First-principles data

| formula | space group | case | theory | remark | electron affinity [eV] | expt. |
|---|---|---|---|---|---|---|
| In2GaSe3 | - | atomically thin sheet | GGA-PBE | doubtful | 4.4 | - |
| GaAl4As5 | Imm2 | (100) surface, 6.0 Å film | HSE06@PBE | - | 4.9 | - |
| beta-Ga2O3 | - | (100)-oriented surface, 12.1 Å film | HSE06@PBE | - | 4.7 | electron affinity 4 eV (single crystal, (100) face, photoemission spectroscopy) |
| zinc-blende ZnS | F-43m | (110) surface, 5.8 Å film | RPBE | - | 3.4 | electron affinity 3.8 eV ((110) face, photoemission ionisation energy minus band gap) |
| 2H-PbI2 | - | atomically thin sheet, 2 layers | r2SCAN+rVV10 | - | 3.8 | - |
| galena (PbS) | Fm-3m | (110)-oriented surface, 10.6 Å film | r²SCAN | - | 4.2 | PbS (Fm-3m): electron affinity 4.6 eV (300 K) |
| BN | - | atomically thin sheet | HSEsol | - | 1.0 | - |
| SiO2 | Pna2_1 | (100)-oriented surface, 5.1 Å film | HSE06@PBE | - | 2.3 | SiO2 (phase not stated): electron affinity 0.9 eV |
| InSe | R3m | atomically thin sheet, 2 layers | LDA | - | 4.7 | InSe (layered, R3m): electron affinity 4.45 eV (few layers) |
| MgGeN2 | P3m1 | (11-20)-oriented surface, 6.4 Å film | GGA-PBEsol | - | 4.0 | - |
| Na3VO4 | I-42m | (100)-oriented surface, 5.0 Å film | GGA-PBEsol | - | 1.8 | - |
| Si2Ge2H | - | atomically thin sheet, with Cl for the outermost H | HSE06@PBE | - | 5.0 | - |
| AuAlSe2 | Pmn2_1 | atomically thin sheet, 4 layers | PBE+D3 | - | 4.3 | - |
| WMoSe4 | C2/m | sheet, 2 layers | PBE0@PBE | - | 3.2 | - |
| ZrTiO4 | Pmn2_1 | (100)-oriented surface, 3.9 Å film | HSE06 | - | 2.7 | - |
| InAl4P3As2 | Cm | (010)-oriented surface, 6.0 Å film | HSE06 | - | 4.7 | - |
| rock-salt LiCl | - | (001)-oriented surface, 12.7 Å film | GGA-PBEsol | - | 1.1 | - |
| SnF2 | P41212 | (001) surface, 6.4 Å film | GGA-PBE | - | 2.7 | - |
| MoS2 | - | neutral molybdenum vacancy in a sheet, 36-atom cell | RPBE | - | 5.4 | - |
| Cd3SSeTe | Imm2 | (100)-oriented surface, 8.9 Å film | GGA-PBE | - | 4.3 | - |
| InGaSeTe | P3m1 | sheet, 3 layers | r2SCAN+D3(BJ) | doubtful | 4.4 | - |
| 1T-SnSSe | - | atomically thin sheet, 3 layers | LDA | doubtful | 6.0 | - |
| 2H-WTe2 | - | atomically thin sheet, 2 layers | rSCAN | - | 3.7 | - |
| Pb2SSe | P3m1 | (11-20)-oriented surface, 7.6 Å film | SCAN | - | 3.1 | - |